Computed values

PBE run on Al₂GaInN₄ in #160, point defect Sc_In, substitution level 1/4 finished: a-axis lattice constant = 3.230 angstrom, lattice parameter c = 32.16 angstrom, average bond length at the dopant site (4 nearest neighbors) = 2.062 angstrom, lattice volume change on a per-atom basis = -0.851 %
LDA run on Ga2AsBi in R3m, Sn substituting for As, 1 in 13 finished: a-axis lattice constant = 4.189 angstrom, lattice parameter c = 20.82 angstrom, average bond length at the dopant site (4 nearest neighbors) = 2.591 angstrom, lattice volume change on a per-atom basis = 0.519 %
PBEsol run on RbCuO in I4/mmm finished: a-axis lattice constant = 9.379 angstrom, lattice parameter c = 5.768 angstrom; vs expt.: a = 9.541, c = 5.812 Å (diffraction)
LDA run on rhombohedral Sb, point defect As_Sb, 3.12% As substitution finished: a-axis lattice constant = 4.285 angstrom, lattice parameter c = 11.03 angstrom, average bond length at the dopant site (6 nearest neighbors) = 3.026 angstrom, lattice volume change on a per-atom basis = -0.566 %
PBEsol run on CuAl3 in C2/m finished: a-axis lattice constant = 9.002 angstrom, b-axis lattice constant = 2.806 angstrom, lattice parameter c = 4.789 angstrom, density = 4.045 g/cm^3, mean distance to the closest neighbouring atom = 2.659 angstrom, cell angle beta (conventional cell) = 101.3 °
r2SCAN run on GeSi11 in Pmm2, P substituting for Si (site 2 of 7), 1 in 22 finished: a-axis lattice constant = 3.851 angstrom, b-axis lattice constant = 11.61 angstrom, lattice parameter c = 5.391 angstrom, average bond length at the dopant site (4 nearest neighbors) = 2.343 angstrom, lattice volume change on a per-atom basis = -1.087 %
PBEsol run on Sc3AlN4 in Pm-3m finished: a-axis lattice constant = 4.387 angstrom, density = 4.284 g/cm^3, mean distance to the closest neighbouring atom = 2.194 angstrom, mean Al–neighbor distance (6 nearest neighbors) = 2.194 angstrom
PBE run on Ge2SSe, sheet finished: a-axis lattice constant = 3.845 angstrom, b-axis lattice constant = 8.646 angstrom, height difference Δz between the highest and lowest atoms = 2.636 angstrom